DFT results

In the lab, Cu2GeS3 (Cc) shows a band gap of 1.59 eV (exciton photoluminescence). When monoclinic Cu₂GeS₃ in Cc is calculated with GW (G0W0 from HSE06), the calculated min. direct gap is 0.952 eV.
When C₃Si₂Ti in P3m1 is calculated with HISS, the calculated min. direct gap is 2.162 eV.
In experiments on CuInO3SSr2 (P4/nmm), the band gap is 2.29 eV (powder, diffuse reflectance). We ran evGW0@r2SCAN on CuInO₃SSr₂ in P4/nmm and found that its calculated min. direct gap is 1.917 eV.
When Cl₂F₂La₂Se in R3̄m (uniaxial ε_[11̄00] = +2.4%, ε⊥ = 0) is calculated with HSE06+D3(BJ), the calculated min. direct gap is 3.707 eV, the strain energy per atom is 5.175 meV atom⁻¹ and the tension-positive uniaxial stress is 3.069 GPa.